Relaxed structures from a DFT study of interstitial Au in GeTe (R3m)

They can include metastable forms and reference structures, such as a clean host or a free molecule. Learned potentials proposed many of the starting structures, and made any amorphous part.

A periodic cell (AuGe25Te25, charge -1), relaxed in r2SCAN+rVV10:
51
Lattice="0 0 -10.8076 10.4285 6.0209 -3.6025 0 -12.0418 -3.6025" pbc="T T T"
Te 10.418 -3.659 -16.574
Te 8.304 -7.239 -15.996
Ge 10.403 -1.234 -14.495
Ge 8.324 -4.888 -14.394
Ge 8.363 2.257 -14.353
Te 2.084 -6.005 -13
Te 4.26 -2.375 -12.952
Te 6.238 -6.029 -12.862
Te 8.398 -2.322 -12.904
Te 6.258 1.234 -12.895
Ge 4.048 -7.222 -10.996
Ge 2.086 -3.618 -10.903
Ge 6.231 -3.641 -10.925
Ge 4.095 -0.006 -10.862
Ge 8.301 -0.034 -10.905
Ge 6.282 3.622 -10.878
Ge 10.361 3.631 -10.794
Te 8.481 -4.589 -9.454
Te 2.047 -1.196 -9.37
Te 6.269 -1.22 -9.401
Te 2.102 -8.414 -9.343
Te 0.118 -4.793 -9.289
Te 4.27 -4.833 -9.32
Te 4.108 2.369 -9.25
Te 8.331 2.393 -9.262
Te 0.057 -12.007 -9.231
Ge 0.062 -9.535 -7.39
Ge 6.202 1.088 -7.397
Ge 2.095 -6.04 -7.281
Ge 4.141 -2.427 -7.291
Ge 8.343 -2.419 -7.304
Ge 2.074 1.19 -7.335
Ge 10.397 1.19 -7.321
Ge 8.271 4.766 -7.307
Ge 6.165 -5.947 -7.13
Te 6.032 3.478 -5.988
Te 0.076 -7.166 -5.745
Te 4.201 -7.244 -5.687
Te 2.189 -3.614 -5.706
Te 6.341 -3.524 -5.684
Te 4.201 0.001 -5.741
Te 8.377 0.09 -5.721
Au 8.124 4.669 -4.542
Ge 10.398 5.994 -3.957
Ge 2.206 -1.203 -3.797
Ge 2.044 -8.502 -3.652
Ge 4.127 -4.848 -3.696
Ge 6.248 -1.199 -3.678
Ge 4.137 2.382 -3.706
Te 0.274 -2.404 -2.255
Te 2.101 1.208 -2.146

A periodic cell (AuGe25Te25, net moment 1 μB), relaxed in r2SCAN+rVV10 with forces of up to 0.21 eV/Å left:
51
Lattice="0 0 -10.8076 10.4285 6.0209 -3.6025 0 -12.0418 -3.6025" pbc="T T T"
Te 8.45 -7.16 -16.053
Ge 10.406 -1.22 -14.458
Ge 8.361 2.105 -14.459
Ge 8.325 -4.847 -14.405
Te 2.093 -5.988 -12.989
Te 0.028 -9.618 -12.949
Te 6.275 -6.007 -12.914
Te 4.244 -2.385 -12.946
Te 8.403 -2.314 -12.887
Te 6.279 1.23 -12.921
Ge 4.026 -7.21 -11.008
Ge 6.232 -3.653 -10.935
Ge 2.035 -3.599 -10.918
Ge 8.318 -0.053 -10.892
Ge 4.123 -0.005 -10.856
Ge 6.309 3.641 -10.932
Ge 10.404 3.614 -10.81
Te 2.101 -8.402 -9.351
Te 4.229 -4.817 -9.369
Te 8.431 -4.699 -9.43
Te 6.292 -1.227 -9.393
Te 0.101 -4.776 -9.285
Te 2.117 -1.195 -9.344
Te 4.157 2.398 -9.302
Te 8.37 2.417 -9.317
Ge 0.028 -9.61 -7.351
Ge 6.203 1.064 -7.408
Ge 8.269 4.768 -7.357
Ge 2.061 -6.035 -7.26
Ge 6.023 -5.867 -7.257
Ge 8.333 -2.469 -7.315
Ge 4.156 -2.43 -7.257
Ge 2.092 1.206 -7.308
Ge 10.386 1.197 -7.323
Te 6.083 3.507 -6.031
Te 4.207 -0.004 -5.751
Te 8.37 0.037 -5.762
Te 0.059 -7.177 -5.741
Te 4.212 -7.221 -5.722
Te 2.201 -3.616 -5.684
Te 6.344 -3.548 -5.681
Te 0.081 0.045 -5.647
Au 7.971 4.58 -4.369
Ge 2.129 -1.203 -3.755
Ge 4.12 -4.82 -3.686
Ge 6.237 -1.228 -3.659
Ge 4.162 2.397 -3.671
Ge 2.064 -8.477 -3.649
Te 0.155 -2.389 -2.223
Te 2.11 1.208 -2.127
Ge 0.044 0.018 -0.137

A periodic cell (AuGe25Te25, net moment 1 μB), relaxed in r2SCAN+rVV10 with forces of up to 0.22 eV/Å left:
51
Lattice="0 0 -10.8076 10.4285 6.0209 -3.6025 0 -12.0418 -3.6025" pbc="T T T"
Te 8.288 -7.235 -16.456
Te 10.403 -3.578 -16.511
Ge 8.386 -4.845 -14.48
Ge 4.198 -4.843 -14.42
Te 4.14 -9.604 -12.907
Te 6.285 -6.001 -12.918
Te 2.094 -5.923 -12.855
Te 4.169 -2.42 -12.921
Te 8.335 -2.382 -12.943
Te 6.285 1.26 -12.877
Ge 8.439 -7.162 -11.011
Ge 0.013 -7.264 -10.868
Ge 4.179 -7.269 -10.89
Ge 2.068 -3.652 -10.854
Ge 6.257 -3.641 -10.887
Ge 4.147 0.038 -10.898
Ge 8.344 0.011 -10.88
Ge 6.296 3.621 -10.871
Ge 10.37 -3.634 -10.749
Te 2.104 -8.421 -9.37
Te 6.338 -8.374 -9.362
Te 4.18 -4.839 -9.37
Te 6.271 -1.163 -9.386
Te 8.387 2.454 -9.351
Te 0.005 -12.03 -9.327
Te 0.019 -4.8 -9.334
Te 8.293 -4.812 -9.311
Te 2.067 -1.179 -9.331
Te 10.419 -1.158 -9.329
Ge 4.573 -9.314 -7.377
Ge 4.184 -2.596 -7.372
Ge 2.099 1.195 -7.437
Ge 6.404 1.304 -7.389
Ge 2.063 -6.124 -7.31
Ge 0.038 -2.364 -7.337
Ge 8.333 -2.422 -7.251
Ge 6.268 -6.027 -7.225
Ge 10.401 1.161 -7.222
Te 4.27 -0.073 -6.109
Te 2.106 -3.65 -5.801
Te 4.146 -7.193 -5.652
Te 6.269 -3.597 -5.731
Te 8.342 0.036 -5.738
Te 10.382 3.637 -5.679
Te 1.86 -10.657 -5.345
Au 3.142 0.663 -3.885
Ge 2.004 -1.597 -3.729
Ge 10.394 5.976 -3.658
Ge 2.098 -8.324 -3.629
Ge 6.238 -1.214 -3.633
Ge 8.357 2.403 -3.632

A periodic cell (AuGe25Te25, net moment 1 μB), relaxed in r2SCAN+rVV10 with forces of up to 0.16 eV/Å left:
51
Lattice="0 0 -10.8076 10.4285 6.0209 -3.6025 0 -12.0418 -3.6025" pbc="T T T"
Ge 8.312 -4.841 -14.505
Ge 10.42 -1.202 -14.482
Te 4.205 -2.473 -13.062
Te 2.12 -5.993 -12.98
Te 6.313 -6.019 -12.986
Te 8.388 -2.387 -12.962
Te 6.298 1.22 -13.005
Te 0.13 -9.644 -12.882
Te 8.387 4.833 -12.948
Te 4.194 -9.3 -12.85
Ge 4.141 -0.017 -11.844
Ge 10.289 -3.588 -10.985
Ge 6.238 -3.659 -10.902
Ge 8.355 0.003 -10.86
Ge 6.282 3.59 -10.87
Ge 10.409 3.581 -10.87
Ge 4.18 -7.17 -10.792
Ge 2.079 -3.598 -10.829
Te 8.391 -4.826 -9.385
Au 4.366 0.086 -9.442
Te 2.14 -8.381 -9.318
Te 0.043 -4.797 -9.342
Te 4.231 -4.714 -9.292
Te 8.324 2.38 -9.275
Te 6.573 -1.388 -9.242
Te 1.966 -1.283 -9.146
Ge 4.144 -9.644 -7.369
Ge 2.064 -6.052 -7.286
Ge 6.266 -6.037 -7.27
Ge 6.25 1.196 -7.257
Ge 10.418 1.219 -7.273
Ge 8.347 4.772 -7.265
Ge 4.137 -2.426 -7.241
Ge 8.405 -2.435 -7.18
Ge 2.033 1.169 -7.219
Te 2.051 -10.784 -5.862
Te 0.041 -7.197 -5.772
Te 4.227 -7.21 -5.753
Te 2.1 -3.607 -5.692
Te 6.334 -3.603 -5.716
Te 0.013 -0.006 -5.694
Te 8.397 0.017 -5.688
Te 6.301 3.634 -5.692
Te 4.184 0.001 -5.644
Ge 4.14 -4.964 -3.777
Ge 2.047 -1.244 -3.829
Ge 6.254 -1.23 -3.757
Ge 8.475 2.464 -3.794
Ge 2.055 -8.438 -3.683
Te 0.027 -2.407 -2.083
Ge 0.008 -0.025 -0.018

A periodic cell (AuGe25Te25, charge -1), relaxed in r2SCAN+rVV10 with forces of up to 0.16 eV/Å left:
51
Lattice="0 0 -10.8076 10.4285 6.0209 -3.6025 0 -12.0418 -3.6025" pbc="T T T"
Ge 8.326 -4.888 -14.4
Ge 1.989 -8.523 -14.33
Te 8.359 -2.401 -12.951
Te 6.261 1.268 -12.976
Te 6.254 -6.071 -12.881
Te 4.136 -2.412 -12.904
Te 8.378 4.793 -12.887
Te 1.989 -6.059 -12.839
Te 0.122 -9.752 -12.717
Ge 8.413 0.093 -11.153
Ge 6.313 -3.62 -10.976
Ge 0.019 -7.194 -10.942
Ge 4.16 -7.181 -10.86
Ge 2.14 -3.619 -10.921
Ge 10.405 -3.62 -10.933
Ge 4.072 0.045 -10.933
Ge 6.241 3.593 -10.852
Ge 0.055 -0.077 -10.757
Ge 10.423 3.577 -10.815
Te 6.358 -1.048 -9.748
Te 0.05 -4.773 -9.391
Te 8.349 -4.848 -9.429
Te 8.349 2.396 -9.377
Te 2.099 -8.411 -9.329
Te 6.259 -8.37 -9.319
Te 4.249 -4.755 -9.328
Te 2.176 -1.229 -9.304
Te 4.214 2.411 -9.298
Au 9.301 -2.746 -7.695
Ge 4.111 -9.613 -7.27
Ge 2.159 -5.974 -7.347
Ge 8.341 4.798 -7.306
Ge 6.216 -6.044 -7.161
Ge 7.074 -1.888 -7.231
Ge 2.106 1.16 -7.226
Ge 6.187 1.27 -7.178
Ge 4.465 -2.375 -7.06
Te 0.008 -7.107 -5.927
Te 2.064 -10.798 -5.759
Te 4.157 -7.22 -5.728
Te 0.04 -0.027 -5.692
Te 2.052 -3.653 -5.598
Te 4.186 0.028 -5.616
Te 8.271 0.071 -5.626
Te 6.114 -3.82 -5.343
Ge 0.075 -4.796 -3.749
Ge 8.306 2.394 -3.727
Ge 4.121 -4.85 -3.625
Ge 2.062 -1.238 -3.64
Ge 6.234 -1.18 -3.642
Te 0.016 -2.405 -2.116

A periodic cell (AuGe25Te25, charge -1), relaxed in r2SCAN+rVV10 with forces of up to 0.10 eV/Å left:
51
Lattice="0 0 -10.8076 10.4285 6.0209 -3.6025 0 -12.0418 -3.6025" pbc="T T T"
Te 8.101 -7.028 -16.145
Te 10.141 -3.541 -16.095
Ge 0.609 -11.244 -14.376
Ge 6.176 -8.452 -14.439
Ge 8.272 -4.717 -14.423
Ge 10.38 -1.15 -14.335
Te 4.096 -9.638 -12.895
Te 2.027 -6.053 -12.902
Te 10.381 -5.954 -12.898
Te 4.146 -2.37 -12.933
Te 6.246 1.304 -12.94
Te 10.408 1.318 -12.914
Te 6.117 -6.024 -12.787
Te 8.276 -2.293 -12.787
Ge 8.316 -7.189 -10.999
Ge 2.038 -3.697 -10.965
Ge 2.063 -10.819 -10.854
Ge 4.204 -7.207 -10.942
Ge 6.278 -3.658 -10.862
Ge 10.326 3.668 -10.893
Ge 4.224 -0.039 -10.827
Ge 8.334 -0.035 -10.848
Te 6.288 -8.356 -9.363
Te 8.356 -4.761 -9.354
Te 2.071 -8.355 -9.293
Te 4.135 -4.778 -9.306
Te 6.286 -1.174 -9.293
Te 2.142 -1.087 -9.29
Te 8.315 2.471 -9.329
Ge 0.007 -9.638 -7.343
Ge 2.078 -6.065 -7.289
Ge 4.116 -2.392 -7.317
Ge 10.407 1.023 -7.343
Ge 6.258 1.224 -7.311
Ge 6.119 -6.021 -7.189
Ge 8.253 -2.467 -7.175
Te 2.078 -3.568 -5.776
Te 4.209 0.079 -5.761
Te 0.006 -7.227 -5.72
Te 4.101 -7.214 -5.718
Te 6.179 -3.542 -5.698
Te 8.321 0.039 -5.728
Ge 4.277 2.467 -3.89
Au 9.588 4.779 -3.883
Ge 1.995 -8.927 -3.836
Ge 2.177 -1.255 -3.829
Ge 8.323 2.362 -3.697
Ge 4.054 -4.887 -3.59
Ge 6.207 -1.208 -3.618
Te 0.092 -2.455 -2.43
Te 2.271 1.266 -2.404

A periodic cell (AuGe50Te50, charge -1), relaxed in r2SCAN+rVV10:
101
Lattice="10.4285 -6.0209 -7.205 0 12.0418 -7.205 10.4285 6.0209 7.205" pbc="T T T"
Ge 10.397 3.542 -10.807
Ge 8.36 7.148 -10.837
Ge 12.553 7.148 -10.818
Te 10.43 -1.171 -9.432
Te 8.334 2.393 -9.354
Te 10.434 6.069 -9.351
Te 12.495 2.451 -9.348
Te 6.285 6.052 -9.344
Te 14.615 6.062 -9.331
Te 4.161 9.675 -9.331
Te 8.37 9.661 -9.347
Te 12.54 9.686 -9.326
Te 16.692 9.717 -9.335
Ge 12.498 4.746 -7.307
Ge 14.605 8.37 -7.28
Au 8.725 -2.525 -7.235
Ge 8.348 4.728 -7.233
Ge 6.273 8.362 -7.243
Ge 10.382 8.392 -7.247
Ge 0.048 11.999 -7.18
Ge 4.184 11.979 -7.206
Ge 8.353 11.995 -7.198
Ge 12.511 11.986 -7.183
Ge 16.683 11.99 -7.186
Ge 10.411 1.144 -7.142
Ge 6.275 1.071 -7.015
Te 10.44 3.673 -5.754
Te 14.561 3.674 -5.841
Te 4.192 7.285 -5.774
Te 8.335 7.285 -5.751
Te 12.479 7.308 -5.813
Te 16.69 7.311 -5.813
Te 10.571 -3.611 -5.69
Te 12.526 0.047 -5.742
Te 6.269 3.735 -5.673
Te 2.109 10.88 -5.734
Te 6.259 10.889 -5.734
Te 10.422 10.886 -5.725
Te 14.595 10.877 -5.742
Te 18.783 10.901 -5.747
Te 8.389 0.166 -5.501
Ge 19.044 5.973 -3.954
Ge 14.376 6.011 -3.872
Ge 16.71 2.138 -3.772
Ge 2.094 5.94 -3.68
Ge 14.703 13.198 -3.675
Ge 6.284 -1.339 -3.619
Ge 10.461 -1.301 -3.626
Ge 14.607 -1.228 -3.583
Ge 4.179 2.346 -3.585
Ge 8.369 2.295 -3.61
Ge 12.543 2.351 -3.623
Ge 6.28 5.96 -3.634
Ge 10.44 5.959 -3.61
Ge 16.717 9.526 -3.62
Ge 4.164 9.567 -3.606
Ge 8.342 9.594 -3.597
Ge 12.569 9.579 -3.593
Ge 6.275 13.19 -3.601
Ge 10.511 13.207 -3.63
Te 16.712 4.865 -3.008
Te 6.257 1.225 -2.152
Te 18.777 1.272 -2.168
Te 4.167 4.896 -2.166
Te 12.532 4.869 -2.16
Te 10.468 1.241 -2.135
Te 2.065 1.262 -2.146
Te 14.636 1.315 -2.112
Te 8.346 4.917 -2.121
Te 14.632 8.431 -2.137
Te 6.244 8.506 -2.129
Te 10.439 8.497 -2.14
Te 8.32 12.107 -2.119
Te 12.509 12.08 -2.115
Te 10.405 15.717 -2.114
Ge 17.051 4.568 -0.492
Ge 10.532 10.815 -0.161
Ge 6.28 3.472 -0.081
Ge 4.16 7.138 -0.079
Ge 8.381 7.107 -0.106
Ge 6.31 10.792 -0.081
Ge 8.371 14.405 -0.079
Ge 12.6 14.403 -0.093
Ge 2.128 3.515 0.007
Ge 10.446 3.481 0.007
Ge 12.516 7.156 0.002
Ge 14.645 10.754 -0.039
Ge 14.738 3.61 0.161
Te 6.267 6 1.334
Te 8.432 9.719 1.343
Te 10.42 6.038 1.437
Te 12.527 9.698 1.431
Te 10.486 13.334 1.37
Te 8.326 2.434 1.455
Te 4.204 2.457 1.469
Te 12.414 2.397 1.592
Te 14.529 6.101 1.61
Te 16.566 2.336 1.705
Ge 10.434 8.357 3.526
Ge 12.502 4.73 3.605
Ge 8.361 4.822 3.603

A periodic cell (AuGe50Te50, net moment 1 μB), relaxed in r2SCAN+rVV10:
101
Lattice="10.4285 -6.0209 -7.205 0 12.0418 -7.205 10.4285 6.0209 7.205" pbc="T T T"
Ge 10.477 3.563 -10.895
Ge 12.531 7.133 -10.888
Ge 8.375 7.158 -10.894
Te 10.404 -1.1 -9.358
Te 8.379 2.487 -9.392
Te 12.526 2.46 -9.399
Te 6.27 6.066 -9.37
Te 10.421 6.068 -9.377
Te 14.602 6.067 -9.392
Te 4.184 9.63 -9.413
Te 8.315 9.696 -9.403
Te 12.507 9.658 -9.394
Te 16.699 9.67 -9.388
Ge 6.42 1.245 -7.379
Ge 8.448 4.81 -7.354
Ge 14.617 8.345 -7.259
Ge 6.265 8.357 -7.255
Ge 10.426 8.355 -7.251
Ge 12.518 11.898 -7.296
Ge 4.163 11.965 -7.289
Ge 8.364 11.981 -7.268
Ge 12.557 -2.34 -7.188
Ge 10.472 1.2 -7.21
Ge 14.617 1.204 -7.181
Ge 12.556 4.779 -7.247
Ge 16.711 11.944 -7.219
Te 8.359 0.096 -5.774
Te 6.315 3.709 -5.807
Te 10.441 3.723 -5.783
Te 4.177 7.272 -5.768
Te 8.329 7.271 -5.772
Te 12.507 7.28 -5.782
Te 16.688 7.285 -5.769
Te 2.088 10.884 -5.779
Te 6.258 10.896 -5.79
Te 10.42 10.873 -5.784
Te 14.58 10.857 -5.779
Te 10.409 -3.539 -5.717
Te 12.513 0.17 -5.663
Te 14.616 3.708 -5.743
Te 18.726 10.861 -5.695
Ge 10.435 -1.294 -3.668
Ge 14.62 -1.322 -3.681
Ge 6.273 -1.241 -3.692
Ge 16.706 2.339 -3.676
Ge 4.598 2.724 -3.733
Ge 2.088 5.95 -3.655
Ge 18.792 5.97 -3.687
Ge 4.196 9.566 -3.672
Ge 16.751 9.599 -3.68
Ge 14.642 13.13 -3.657
Ge 6.277 13.169 -3.658
Ge 12.547 2.339 -3.647
Ge 8.434 2.37 -3.636
Ge 6.282 6.003 -3.605
Ge 10.436 5.997 -3.641
Ge 14.63 6.004 -3.636
Ge 8.333 9.593 -3.648
Ge 12.529 9.585 -3.642
Ge 10.428 13.155 -3.65
Te 14.619 1.203 -2.211
Te 6.334 1.326 -2.159
Te 12.511 4.916 -2.179
Te 16.705 4.894 -2.184
Te 6.252 8.496 -2.155
Te 10.413 8.511 -2.158
Te 14.602 8.515 -2.173
Te 8.334 12.094 -2.156
Te 12.508 12.096 -2.169
Te 10.46 1.264 -2.146
Te 18.726 1.271 -2.129
Te 4.148 4.926 -2.07
Te 8.352 4.904 -2.144
Te 10.406 15.708 -2.138
Te 1.844 1.442 -1.723
Ge 14.632 3.388 -0.177
Ge 12.494 7.162 -0.185
Ge 10.423 3.575 -0.07
Ge 14.62 10.772 -0.071
Ge 10.436 17.967 -0.071
Ge 6.274 3.55 -0.033
Ge 18.79 3.551 -0.026
Ge 8.376 7.162 -0.043
Ge 6.314 10.783 -0.028
Ge 10.474 10.783 -0.046
Ge 8.363 14.397 -0.025
Ge 12.546 14.376 -0.041
Te 14.695 5.976 1.048
Te 12.511 2.394 1.372
Te 16.681 2.45 1.428
Te 4.168 2.453 1.436
Te 8.351 2.474 1.438
Te 10.435 6.085 1.412
Te 12.517 9.69 1.406
Te 10.445 13.311 1.435
Te 6.264 6.095 1.454
Te 8.369 9.703 1.459
Au 13.518 6.739 3.298
Ge 12.493 4.409 3.454
Ge 8.352 4.767 3.543
Ge 10.419 8.408 3.694

A periodic cell (AuGe50Te50, charge -1), relaxed in r2SCAN+rVV10:
101
Lattice="10.4285 -6.0209 -7.205 0 12.0418 -7.205 10.4285 6.0209 7.205" pbc="T T T"
Ge 10.406 3.58 -10.806
Ge 8.381 7.201 -10.828
Ge 12.564 7.2 -10.797
Te 10.428 -1.217 -9.4
Te 8.335 2.329 -9.373
Te 12.5 2.386 -9.352
Te 6.284 5.987 -9.366
Te 10.443 5.996 -9.355
Te 4.18 9.632 -9.361
Te 8.363 9.617 -9.369
Te 16.694 9.654 -9.358
Te 14.623 6.004 -9.329
Te 12.537 9.63 -9.348
Ge 12.514 4.806 -7.267
Ge 14.612 8.444 -7.266
Ge 2.168 8.454 -7.281
Au 8.707 -2.622 -7.207
Ge 10.412 1.216 -7.156
Ge 4.214 4.835 -7.215
Ge 8.344 4.829 -7.196
Ge 6.269 8.422 -7.227
Ge 10.395 8.447 -7.249
Ge 0.058 12.027 -7.186
Ge 12.51 12.035 -7.197
Ge 16.672 12.054 -7.162
Ge 6.251 1.087 -7.014
Te 12.523 -0.02 -5.754
Te 14.58 3.594 -5.829
Te 4.191 7.244 -5.767
Te 8.344 7.236 -5.753
Te 12.475 7.249 -5.822
Te 16.687 7.257 -5.819
Te 2.12 10.82 -5.752
Te 6.27 10.828 -5.758
Te 10.421 10.824 -5.756
Te 18.782 10.842 -5.752
Te 10.576 -3.698 -5.685
Te 10.442 3.636 -5.746
Te 6.264 3.712 -5.664
Te 14.585 10.817 -5.743
Te 8.4 0.168 -5.506
Ge 16.742 2.168 -3.853
Ge 19.003 6.062 -3.862
Ge 14.413 6.123 -3.811
Ge 8.369 2.339 -3.652
Ge 14.674 13.253 -3.653
Ge 6.29 -1.228 -3.612
Ge 10.463 -1.234 -3.621
Ge 14.602 -1.178 -3.6
Ge 4.182 2.413 -3.589
Ge 12.553 2.408 -3.632
Ge 2.072 5.993 -3.641
Ge 6.287 5.982 -3.616
Ge 10.441 6.013 -3.588
Ge 4.176 9.62 -3.589
Ge 12.542 9.637 -3.599
Ge 16.71 9.585 -3.628
Ge 8.325 9.656 -3.584
Ge 6.278 13.254 -3.589
Ge 10.486 13.256 -3.628
Te 16.691 4.803 -2.971
Te 2.072 1.209 -2.157
Te 6.266 1.193 -2.152
Te 10.465 1.19 -2.162
Te 14.651 1.243 -2.168
Te 18.768 1.207 -2.192
Te 4.163 4.831 -2.151
Te 12.546 4.815 -2.155
Te 14.617 8.391 -2.16
Te 8.356 4.86 -2.119
Te 6.247 8.448 -2.125
Te 10.429 8.437 -2.145
Te 8.334 12.05 -2.127
Te 12.502 12.021 -2.137
Te 10.412 15.655 -2.148
Ge 17.099 4.593 -0.435
Ge 6.288 3.526 -0.079
Ge 8.363 7.142 -0.112
Ge 4.164 7.191 -0.067
Ge 6.3 10.819 -0.071
Ge 10.5 10.854 -0.096
Ge 8.36 14.477 -0.058
Ge 4.191 -0.013 -0.014
Ge 8.359 -0.011 -0.025
Ge 2.131 3.566 0.013
Ge 10.441 3.565 -0.023
Ge 12.495 7.236 -0.001
Ge 14.702 3.674 0.183
Te 4.21 2.39 1.447
Te 8.344 2.378 1.43
Te 6.262 5.941 1.357
Te 10.421 5.99 1.431
Te 8.397 9.614 1.353
Te 12.534 9.646 1.438
Te 10.497 13.286 1.363
Te 12.438 2.353 1.529
Te 14.51 6.067 1.611
Te 16.576 2.283 1.682
Ge 10.43 8.427 3.537
Ge 8.361 4.843 3.563
Ge 12.509 4.807 3.617

A periodic cell (AuGe25Te25, charge -1), relaxed in r2SCAN+rVV10 with forces of up to 0.12 eV/Å left:
51
Lattice="0 0 -10.8076 10.4285 6.0209 -3.6025 0 -12.0418 -3.6025" pbc="T T T"
Ge 2.355 -8.298 -14.435
Ge 6.201 -1.283 -14.397
Ge 8.365 -4.824 -14.254
Te 0.355 -9.458 -13.07
Te 6.262 -6.038 -12.958
Te 4.131 -2.428 -12.857
Te 8.364 -2.387 -12.874
Te 6.204 1.154 -12.889
Te 2.07 -6.009 -12.768
Te 8.267 4.357 -12.703
Ge 6.241 -3.596 -10.951
Ge 4.152 -7.262 -10.866
Ge 0.095 -7.173 -10.914
Ge 6.3 3.537 -10.909
Ge 2.014 -3.609 -10.815
Ge 8.329 -0.086 -10.802
Ge 10.354 3.575 -10.795
Ge 4.12 -0.048 -10.747
Te 8.444 -4.774 -9.552
Te 2.128 -8.427 -9.332
Te 0.008 -4.872 -9.272
Te 4.206 -4.798 -9.332
Te 6.259 -1.256 -9.27
Te 1.969 -1.169 -9.313
Te 8.327 2.351 -9.253
Te 4.189 2.357 -9.163
Ge 6.097 -6.137 -7.488
Ge 0.062 -9.618 -7.371
Ge 2.031 -6.059 -7.259
Ge 10.291 -5.79 -7.294
Ge 8.49 -2.706 -7.293
Ge 3.943 -2.417 -7.284
Ge 2.195 1.223 -7.31
Ge 8.366 4.753 -7.341
Ge 6.246 1.098 -7.222
Ge 10.377 1.144 -7.142
Au 8.044 -5.03 -6.117
Te 4.248 -7.204 -5.8
Te 2.097 -10.804 -5.701
Te 0.053 -7.261 -5.699
Te 2.039 -3.667 -5.678
Te 8.331 -0.15 -5.713
Te 0.043 -0.024 -5.669
Te 4.145 0 -5.667
Te 6.308 3.595 -5.73
Te 10.4 3.604 -5.663
Te 5.851 -3.487 -5.509
Ge 4.152 -4.78 -3.717
Ge 8.245 2.176 -3.691
Ge 4.13 2.341 -3.656
Ge 2.023 -1.212 -3.597

A periodic cell (AuGe25Te25, charge -1), relaxed in r2SCAN+rVV10 with forces of up to 0.13 eV/Å left:
51
Lattice="0 0 -10.8076 10.4285 6.0209 -3.6025 0 -12.0418 -3.6025" pbc="T T T"
Te 8.262 -7.247 -16.466
Te 10.373 -3.623 -16.44
Ge 8.436 -4.809 -14.559
Ge 4.188 -4.849 -14.385
Te 4.125 -9.6 -12.899
Te 6.273 -6.003 -12.895
Te 4.164 -2.406 -12.919
Te 8.321 -2.404 -12.921
Te 6.292 1.268 -12.903
Te 2.059 -5.947 -12.811
Ge 2.084 -10.826 -11.018
Ge 8.423 -7.16 -11.045
Ge 0.042 -7.285 -10.87
Ge 4.22 -7.251 -10.94
Ge 2.073 -3.651 -10.87
Ge 6.288 -3.653 -10.905
Ge 4.123 0.037 -10.875
Ge 8.346 0.012 -10.911
Ge 6.277 3.62 -10.864
Ge 10.378 -3.636 -10.808
Te 6.39 -8.35 -9.431
Te 4.179 -4.838 -9.358
Te 6.28 -1.166 -9.38
Te 8.388 2.45 -9.352
Te 0.015 -12.025 -9.342
Te 2.097 -8.429 -9.333
Te 0.028 -4.812 -9.322
Te 8.272 -4.843 -9.282
Te 2.068 -1.18 -9.324
Te 10.42 -1.166 -9.339
Ge 4.603 -9.175 -7.354
Ge 6.257 -6.124 -7.352
Ge 4.197 -2.588 -7.382
Ge 6.382 1.263 -7.4
Ge 2.089 -6.116 -7.288
Ge 0.036 -2.383 -7.322
Ge 8.331 -2.461 -7.235
Ge 10.403 1.154 -7.231
Te 4.276 -0.071 -6.066
Te 2.109 -3.642 -5.789
Te 6.251 -3.652 -5.742
Te 8.337 0.02 -5.738
Te 10.4 3.656 -5.71
Te 4.06 -7.226 -5.518
Te 1.833 -10.655 -5.298
Au 3.183 0.794 -3.842
Ge 2.121 -8.29 -3.707
Ge 2.023 -1.511 -3.731
Ge 6.236 -1.246 -3.68
Ge 8.37 2.384 -3.624
Ge 10.366 5.979 -3.635

A periodic cell (AuGe25Te25, net moment 1 μB), relaxed in HSE06 with forces of up to 0.16 eV/Å left:
51
Lattice="0 0 -10.8076 10.4285 6.0209 -3.6025 0 -12.0418 -3.6025" pbc="T T T"
Te 8.273 -7.239 -16.456
Te 10.407 -3.579 -16.53
Ge 8.393 -4.844 -14.48
Ge 4.192 -4.839 -14.405
Te 8.331 -2.382 -12.954
Te 4.132 -9.613 -12.915
Te 6.287 -5.997 -12.926
Te 2.091 -5.92 -12.851
Te 4.173 -2.416 -12.931
Te 6.283 1.258 -12.891
Ge 8.451 -7.159 -11.017
Ge 0.015 -7.268 -10.863
Ge 4.175 -7.277 -10.888
Ge 6.257 -3.634 -10.873
Ge 4.151 0.037 -10.881
Ge 8.337 0.003 -10.869
Ge 6.288 3.618 -10.857
Ge 2.072 -3.642 -10.847
Ge 10.362 -3.633 -10.734
Te 2.1 -8.422 -9.374
Te 6.351 -8.354 -9.369
Te 4.183 -4.846 -9.385
Te 6.257 -1.161 -9.381
Te 8.4 2.457 -9.368
Te 0.007 -12.032 -9.339
Te 0.018 -4.802 -9.339
Te 8.287 -4.826 -9.316
Te 2.078 -1.165 -9.337
Te 10.425 -1.156 -9.335
Ge 4.583 -9.288 -7.369
Ge 4.18 -2.614 -7.374
Ge 2.091 1.202 -7.43
Ge 6.413 1.319 -7.384
Ge 2.068 -6.128 -7.309
Ge 0.042 -2.359 -7.33
Ge 6.264 -6.027 -7.211
Ge 8.333 -2.423 -7.247
Ge 10.409 1.166 -7.216
Te 4.276 -0.08 -6.142
Te 2.097 -3.659 -5.806
Te 4.14 -7.185 -5.653
Te 6.266 -3.6 -5.74
Te 8.347 0.036 -5.747
Te 10.364 3.629 -5.685
Te 1.855 -10.661 -5.342
Au 3.147 0.663 -3.879
Ge 1.993 -1.615 -3.719
Ge 2.108 -8.323 -3.62
Ge 6.251 -1.216 -3.638
Ge 8.353 2.4 -3.612
Ge 10.393 5.97 -3.647
